Simulation summary

tetragonal rutile SnO2 by DFT (r2SCAN) => B/G ratio 2.11, longitudinal sound velocity v_L 7.00 km s⁻¹, transverse sound velocity 3.78 km s⁻¹, average sound velocity 4.22 km s⁻¹, characteristic Debye temperature Θ 547 K, glass limit of κ_lat 1.5 W/m-K [lab value: longitudinal speed of sound = 6.91 km/s (rutile, polycrystal), transverse speed of sound = 3.75 km/s (polycrystal, ultrasonic), mean speed of sound = 4.184 km/s (polycrystal, ultrasonic), Debye temperature = 563 K (rutile)]
AgPN2 (I-42d) by DFT (r2SCAN) => B/G ratio 2.24, longitudinal sound velocity v_L 7.10 km s⁻¹, transverse sound velocity 3.75 km s⁻¹, average sound velocity 4.20 km s⁻¹, characteristic Debye temperature Θ 561 K, glass limit of κ_lat 1.6 W/m-K
MgZr2N3 (Pnma) by DFT (r2SCAN) (remark: metallic, and in good metals electrons carry most of the heat) => B/G ratio 1.37, longitudinal sound velocity v_L 8.73 km s⁻¹, transverse sound velocity 5.31 km s⁻¹, average sound velocity 5.86 km s⁻¹, characteristic Debye temperature Θ 772 K, glass limit of κ_lat 2.1 W/m-K
Cs2Li2NpS4 (C2/m) by r2SCAN+rVV10 => B/G ratio 1.75, longitudinal sound velocity v_L 3.74 km s⁻¹, transverse sound velocity 2.13 km s⁻¹, average sound velocity 2.37 km s⁻¹, characteristic Debye temperature Θ 239 K, glass limit of κ_lat 0.51 W/m-K
Rb2Zr3OF12 (R-3m) by DFT (r2SCAN) => B/G ratio 1.77, longitudinal sound velocity v_L 5.01 km s⁻¹, transverse sound velocity 2.84 km s⁻¹, average sound velocity 3.16 km s⁻¹, characteristic Debye temperature Θ 387 K, glass limit of κ_lat 1.0 W/m-K
WP5O15 (P21/m) by r2SCAN+U+rVV10 => B/G ratio 1.81, longitudinal sound velocity v_L 4.39 km s⁻¹, transverse sound velocity 2.47 km s⁻¹, average sound velocity 2.75 km s⁻¹, characteristic Debye temperature Θ 342 K, glass limit of κ_lat 0.90 W/m-K
Sr2MgBiSb (Cmc21) by r2SCAN+rVV10 => B/G ratio 1.64, longitudinal sound velocity v_L 3.45 km s⁻¹, transverse sound velocity 2.00 km s⁻¹, average sound velocity 2.22 km s⁻¹, characteristic Debye temperature Θ 203 K, glass limit of κ_lat 0.39 W/m-K
UPtGa (P-62m) by DFT (r2SCAN) (remark: metallic, and in good metals electrons carry most of the heat) => B/G ratio 2.49, longitudinal sound velocity v_L 3.72 km s⁻¹, transverse sound velocity 1.90 km s⁻¹, average sound velocity 2.13 km s⁻¹, characteristic Debye temperature Θ 234 K, glass limit of κ_lat 0.57 W/m-K